Simulation summary

Crystal  Symmetry  System  Functional  Remark  Result  lab value
SnSi5C3Ge3  P3m1  -  DFT (PBE)  -  cell length a 3.584 angstrom; lattice parameter c 18.03 angstrom; density 4.247 g/cm^3; average nearest-neighbor distance 2.082 angstrom; shortest C–neighbor distance in the first coordination shell 1.891 angstrom; maximum first-shell bond length around carbon 2.139 angstrom  -
alpha-gallium(III) oxide  #167  -2% uniaxial strain along [0001]  DFT (PBEsol)  -  effective mass of electrons 0.23 m_0  Ga2O3 (alpha (corundum, rhombohedral), R-3c): electron mass 0.297 m_e (film, in the basal plane, infrared ellipsometry)
In₂GaAlO₆  #8  -2.4% biaxial strain in the (100) plane  r2SCAN meta-GGA  -  theoretical Eg 2.48 eV  -
Li₂MnFeO₄  #3  +0.75% uniaxial strain along [010]  PET-OMat-S (machine-learned potential)  -  V/N 9.5 Å3/atom  -
SrZn2Sb2  P-3m1  -  optB88-vdW  -  V/N 28.3 Å3/atom  volume 27.06 Å³/atom (diffraction)
GeSe  -  sheet  DFT (PBEsol)  -  theoretical minimum direct energy gap 0.892 eV  -
wurtzite indium nitride  #186  +3% biaxial strain in the (10-10) plane  SevenNet-l3i5+D3(BJ) (machine-learned potential)  -  lowest optical-branch frequency at the BZ center (negative for an imaginary mode) 82.48 cm⁻¹  -
BiTaSe4  P-6m2  -  PBE+D3(BJ)  -  cell length a 3.557 angstrom; lattice parameter c 13.24 angstrom; density 8.078 g/cm^3; average nearest-neighbor distance 2.754 angstrom  -
LaYSc2O6  P3m1  -  DFT-LDA  doubtful: it includes the strain energy of another functional's geometry  formation enthalpy -3.74 eV atom⁻¹  -
Mo₄SSeTe₆  -  nanosheet  PBE+D3(BJ)  -  cell length a 3.377 angstrom; length of lattice vector b 6.192 angstrom; average nearest-neighbor distance 2.624 angstrom; thickness d from the bottommost to the topmost atom 10.36 angstrom  -
MgZn₂O₃  #44  +2% uniaxial strain along [010]  vdW-DF  -  effective mass of electrons 0.25 m_0  -
BiScO3  R3c  -  rSCAN  doubtful: it includes the strain energy of another functional's geometry  formation enthalpy -2.61 eV atom⁻¹  -
Ba₂BiNbO₆  #123  at 6 GPa  DFT (PBE)  -  V/N 15.5 Å3/atom  -
TaV₃C₄  #187  -  DFT-LDA  -  formation enthalpy -0.38 eV atom⁻¹  -
WHfSi2  P-6m2  on the lattice of WTiSi2  r2SCAN meta-GGA  -  electronic density of states near the Fermi level (within about 0.2 eV) 0.367 states/eV per atom; average Fermi velocity 5.272 10⁵ m/s  -
Ta₃NbC₄  #221  -  r2SCAN meta-GGA  -  density of states at the Fermi level 0.336 states/eV per atom  -
Mg₄GeSiO₈  #216  -  SCAN  -  V/N 9.6 Å3/atom  -
potassium tetrafluoroargentate(II)  #65  -  r2SCAN meta-GGA  doubtful: it includes the strain energy of another functional's geometry  formation enthalpy -2.15 eV atom⁻¹  -
Fe₆TeSe₅  #146  at 2 GPa  DFT (PBE)  doubtful: the gap is so narrow that the bands may be crossed or inverted  theoretical Eg 0.10 eV  -
AgGaTe2  C2/m  -  MACE-MPA-0 (machine-learned potential)  -  V/N 25.4 Å3/atom  AgGaTe2 (I-42d): volume 29.51 Å³/atom (diffraction)
MnFe₂Co  #166  -  MACE-MPA-0 (machine-learned potential)  -  incompressibility 136 GPa  -
In₂PSb  #115  -  PET-MAD-S 1.6 (machine-learned potential)  -  C44 32.39 GPa  -
Bi₂SbGaTe₆  #8  -0.75% biaxial strain in the (100) plane  rev-vdW-DF2  -  elastic strain energy 0.695 meV/atom; ⟨σ∥⟩ (tension positive) -0.423 GPa  -
CdPbAs₂  #39  -  SCAN  -  electronic density of states near the Fermi level (within about 0.4 eV) 0.141 states/eV per atom  -